Computed values

[GGA-PBEsol] K2HOCl (space group P21/m), -1% uniaxial strain along [001] (remark: without LO-TO splitting): highest phonon wavenumber at q = 0 (without LO–TO splitting) = 3649 cm⁻¹
[r²SCAN+D3(BJ)] BaAuIn2Ge (space group No. 107), constrained to the BaAuAl2Ge lattice: calculated electronic band gap = 0.00 eV
[r2SCAN meta-GGA] Zn4SSeTe2 (space group No. 8): mean atomic volume = 24.8 Å3/atom
[HSEsol] Ba3Cd3SbAs2H3 (space group No. 146): average electron effective mass = 0.27 m_0
[rVV10] MnPbSeTe (space group No. 31) (remark: not the ground state): formation energy = -0.26 eV atom⁻¹
[N12] ScPdSi (space group No. 194): calculated electronic band gap = 0.00 eV [experiment: ScPdSi (Pnma): band gap 0 eV (a metal, no gap)]
[PET-OMat-S (machine-learned potential)] AlIrZn2 (space group No. 119): C44 = 80.81 GPa, ν (Hill average) = 0.325, polycrystalline longitudinal sound velocity = 4.707 km/s, transverse wave speed cT in a polycrystalline solid = 2.398 km/s, elastic-constant Debye temperature TD = 330.6 K
[PET-OMAD-S (machine-learned potential)] MgBePb2P4 (space group No. 82): C44 = 36.60 GPa, ν (Hill average) = 0.302, polycrystalline longitudinal sound velocity = 4.316 km/s, transverse wave speed cT in a polycrystalline solid = 2.299 km/s, elastic-constant Debye temperature TD = 268.2 K